We ran MACE-MPA-0 (machine-learned potential) on LiAgSb2O6 (space group R32) and found that its bulk modulus is 145 GPa. When Ti5Mo2C3N4 (space group Imm2) is calculated with PET-OMAD-S (machine-learned potential), the bulk modulus is 278 GPa. When rock-salt SnS (space group Fm-3m) is calculated with SCAN, the bulk modulus is 59 GPa. In the lab, SnS (alpha) shows a bulk modulus of 36.6 GPa. When MgS (space group Fm-3m) (on the lattice of MgSe) is calculated with PBE, the bulk modulus is 37 GPa. Measurements on MgS (Fm-3m) find a bulk modulus of 78.9 GPa (powder, high-pressure equation of state). We ran PET-OMAD-S+D3(BJ) (machine-learned potential) on bismuth tetrathiophosphate (space group I-4) and found that its bulk modulus is 44 GPa. We ran SevenNet-0 (machine-learned potential) on ZrVN2 (space group P-6m2) and found that its bulk modulus is 271 GPa. When CrFe4 (space group C2/m) is calculated with MEAM (force field), the bulk modulus is 179 GPa. When κ-carbide Co3AlC (at the lattice parameters of Co3ZnC) is calculated with PBE, the bulk modulus is 222 GPa. When NbSiC2 (space group P63mc) is calculated with PBE, the bulk modulus is 190 GPa. When ReMoO6 (space group P4mm) is calculated with PBEsol, the bulk modulus is 220 GPa. We ran PET-MAD-S 1.6 (machine-learned potential) on Cd2Hg5S7 (space group R3m) and found that its bulk modulus is 56 GPa. We ran PBEsol+D3 on carborundum (space group F-43m) (at the lattice parameters of GeC) and found that its bulk modulus is 121 GPa. When unstrained SiC (β (cubic), F-43m) is measured, the bulk modulus is 224 GPa.